Computed values

Formula  Space group  System  Theory  Result  expt.
Ta-V-Ga compound TaVGa  Imma  -  DFT-HSE06  density of states N(E) averaged over approximately E_F ± 0.2 eV 0.486 states/eV per atom  -
Ag-La compound AgLa2  P4/mmm  -  DFT-r2SCAN  density of states N(E) averaged over approximately E_F ± 0.2 eV 1.285 states/eV per atom; direction-averaged Drude plasma frequency 3.784 eV; free-carrier plasma energy in the ab plane 4.088 eV; intraband plasma frequency ω_p (E ∥ c) 3.087 eV; (ρλ)_avg over directions 13.29 10⁻¹⁶ Ω m²; product of resistivity and electron mean free path in the ab plane 10.82 10⁻¹⁶ Ω m²  -
LaNi2Si  Pmmn  -  HSE12  density of states N(E) averaged over approximately E_F ± 0.2 eV 0.527 states/eV per atom  -
ZrAl2  P6/mmm  -4.5% uniaxial strain along [1-100]  AM05  density of states N(E) averaged over approximately E_F ± 0.2 eV 0.374 states/eV per atom; average Fermi velocity 6.398 10⁵ m/s; applied uniaxial stress (σ > 0 for tension) -10.11 GPa  -
La2Pt3Si  Pmm2  -  N12  density of states N(E) averaged over approximately E_F ± 0.2 eV 0.543 states/eV per atom  -
Zr-In-Ga compound ZrIn2Ga  I4/mmm  -  DFT-HSE06  density of states N(E) averaged over approximately E_F ± 0.2 eV 0.246 states/eV per atom; average Fermi velocity 8.618 10⁵ m/s; isotropic shear modulus μ (Hill approximation) 65.36 GPa; Hill Young's modulus E_H 158.9 GPa; C11 162.8 GPa; C12 86.30 GPa  -
ZrS  P4/nmm  +0.8% biaxial strain in the (110) plane  optB88-vdW  density of states N(E) averaged over approximately E_F ± 0.2 eV 0.722 states/eV per atom; strain-induced change in total energy 2.061 meV/atom; mean in-plane normal stress in the tension-positive convention 2.276 GPa  -
Heusler Rh2CuSn  Fm-3m  -  TM  density of states N(E) averaged over approximately E_F ± 0.2 eV 0.403 states/eV per atom; average Fermi velocity 5.149 10⁵ m/s  -
Ta-Cr compound Ta5Cr  P4/mmm  -  DFT (LDA)  density of states N(E) averaged over approximately E_F ± 0.2 eV 1.281 states/eV per atom  -
β-W-type Nb3In  -  +0.5% isotropic strain within the (110) plane  LDA (VWN)  density of states N(E) averaged over approximately E_F ± 0.2 eV 1.588 states/eV per atom  -
Ca-Sc-Au-Pb compound CaScAu2Pb2  P-3m1  -  DFT-r2SCAN  density of states N(E) averaged over approximately E_F ± 0.2 eV 0.467 states/eV per atom  -
HfZn3  P63/mmc  -  vdW-DF-cx  density of states N(E) averaged over approximately E_F ± 0.2 eV 0.411 states/eV per atom  -
Ca-Sc-Au-Ga compound CaScAu2Ga2  P-3m1  under 2 GPa  DFT-HSE06  density of states N(E) averaged over approximately E_F ± 0.2 eV 0.329 states/eV per atom  -
Pt-In-Sn compound Pt2InSn  P4/mmm  -  DFT-r2SCAN  density of states N(E) averaged over approximately E_F ± 0.2 eV 0.306 states/eV per atom; average Fermi velocity 9.200 10⁵ m/s; direction-averaged Drude plasma frequency 6.889 eV; free-carrier plasma energy in the ab plane 6.842 eV; intraband plasma frequency ω_p (E ∥ c) 6.983 eV; (ρλ)_avg over directions 10.83 10⁻¹⁶ Ω m²  -
SrLaSi2  Pmc21  -  DFT-PBEsol  density of states N(E) averaged over approximately E_F ± 0.2 eV 0.799 states/eV per atom; isotropic shear modulus μ (Hill approximation) 38.41 GPa; Hill Young's modulus E_H 94.93 GPa; Poisson's ratio (Voigt–Reuss–Hill average) 0.236; speed of sound (longitudinal, polycrystalline) 4.910 km s⁻¹; transverse elastic wave velocity in the polycrystal 2.887 km s⁻¹  -
L12 Mn3Ge  -  -1% isotropic strain within the (001) plane  LAK  density of states N(E) averaged over approximately E_F ± 0.2 eV 0.981 states/eV per atom; average Fermi velocity 3.702 10⁵ m/s; spin polarisation near the Fermi level -62.58 %; largest local spin magnetic moment μ_spin 3.895 Bohr magnetons  unstrained Mn3Ge (Pm-3m): ordered moment 0.87 μB (powder, for Mn, saturation magnetisation per Mn)
hafnium selenide (Hf3Se)  Cmcm  in the Ti3Se lattice  r²SCAN+rVV10  density of states N(E) averaged over approximately E_F ± 0.2 eV 0.388 states/eV per atom  -
Cd5 S1 Se2 Te2  R3m  -  TASK  density of states N(E) averaged over approximately E_F ± 0.2 eV 0.114 states/eV per atom  -
Sc-Zr-Ga compound ScZr3Ga2  P-4m2  -  vdW-DF-C09  density of states N(E) averaged over approximately E_F ± 0.2 eV 0.851 states/eV per atom  -
Gd-Ir-Ga compound GdIr2Ga2  I4/mmm  -  OFR2  density of states N(E) averaged over approximately E_F ± 0.2 eV 0.497 states/eV per atom; spin polarisation near the Fermi level -10.90 %; largest local spin magnetic moment μ_spin 6.682 Bohr magnetons  -
hafnium tungsten zirconium carbide (HfWZr2C4)  Pmmm  -  DFT-PBEsol  density of states N(E) averaged over approximately E_F ± 0.2 eV 0.324 states/eV per atom; isotropic shear modulus μ (Hill approximation) 200.5 GPa; Hill Young's modulus E_H 484.2 GPa; Poisson's ratio (Voigt–Reuss–Hill average) 0.208; speed of sound (longitudinal, polycrystalline) 7.224 km s⁻¹; transverse elastic wave velocity in the polycrystal 4.389 km s⁻¹  -
Ni-Cu-Al compound NiCu2Al4  I4/mmm  -  DFT-r2SCAN  density of states N(E) averaged over approximately E_F ± 0.2 eV 0.213 states/eV per atom  -
Ta-Cu-Al compound TaCu2Al  P4/mmm  -  SG4  density of states N(E) averaged over approximately E_F ± 0.2 eV 0.696 states/eV per atom; average Fermi velocity 3.534 10⁵ m/s  -
S2 Te2 Ti1 W1  P3m1  -  optB88-vdW  density of states N(E) averaged over approximately E_F ± 0.2 eV 0.411 states/eV per atom  -